First-principles data

Ba4TiRuO8 (Cmmm), -0.5% uniaxial strain along [010]; GGA-PBEsol; net magnetic moment 0.14 μB/atom
Ni3Ag2Cu2 (I4mm); GGA-PBEsol; net magnetic moment 0.11 μB/atom
B20 CrGe (P213), +1.5% uniaxial strain along [111]; GGA-PBEsol; net magnetic moment 0.38 μB/atom
Ag1 Mn1 Te4 Ti1 (#74); HISS; net magnetic moment 0.00 μB/atom
B2 Ce2 Ni1 Rh5 (#139); PBEsol+SOC; net magnetic moment 0.08 μB/atom
B2 Fe1 W2 (#127), +0.5% axial strain in the [001] direction; GGA-PBEsol; net magnetic moment 0.33 μB/atom
Co1 Cr3 (#223), +0.8% axial strain in the [001] direction; LDA; net magnetic moment 0.17 μB/atom
L10 CoPt (#123); GGA-PBEsol; net magnetic moment 1.08 μB/atom; vs lab value: net moment 1.2 μB/atom